We ran r2SCAN on Sr2ZrRuO6 (P4/mmm) (at 10 GPa) and found that its average volume per atom is 12.6 Å³ per atom.
We ran PET-OMat-S+D3(BJ) (machine-learned potential) on triclinic Na4TeO5 (P-1) and found that its average volume per atom is 12.2 Å³ per atom. Experimentally, it has a volume of 11.88 Å³/atom (diffraction).